According to r2SCAN+rVV10, the (010) surface of CsAsSe3 (P21) (remark: may be polar) has a surface energy γ of 0.27 J/m2.
At the rev-vdW-DF2 level, InSbSe3 (#160) shows a volume of 26.4 Å3/atom.
According to r2SCAN+rVV10, LaScPt intermetallic (#129) has a formation energy from the elements of -0.96 eV atom⁻¹.
At the band alignment in G0W0 (on r2SCAN's bands) level, chalcopyrite SnMgAs2 (110) (#122) shows an ionization energy (G0W0) of 5.97 eV and an EA (G0W0, most stable surface) of 4.61 eV.
When NaCrSe2 (R-3m) is measured, the saturation moment per atom is 0.75 μB (single crystal, in a saturating field, 2 K, SQUID magnetometry). According to r2SCAN+rVV10, sodium chromium selenide (NaCrSe2) (#166) (remark: the magnetic order is undecided) has a magnetic moment of 0.75 μB per atom.
According to r²SCAN, the (310) surface of strontium oxide (Sr5O4) (#87) has a surface energy γ of 0.44 J/m2.
According to r²SCAN, Sc5Ru4Au intermetallic (#123) has an E_surf for the lowest-energy termination of the most easily formed face of 0.99 J/m2 and a Φ (lowest-energy face, lowest-energy termination) of 2.87 eV.
At the r²SCAN level, AgMoO6As (001) (#62) shows an IP of 7.52 eV.